## Ga in Cmce, -3.6% biaxial strain in the (001) plane
PBEsol results
remark: doubtful
lattice constant b: 7.372 Å
lattice constant c: 4.651 Å
longest distance from Ga to its first shell of neighbours: 2.702 Å
expt.: Ga (Cmce): a = 4.523, b = 7.661, c = 4.524 Å (diffraction, on the paper's own axes)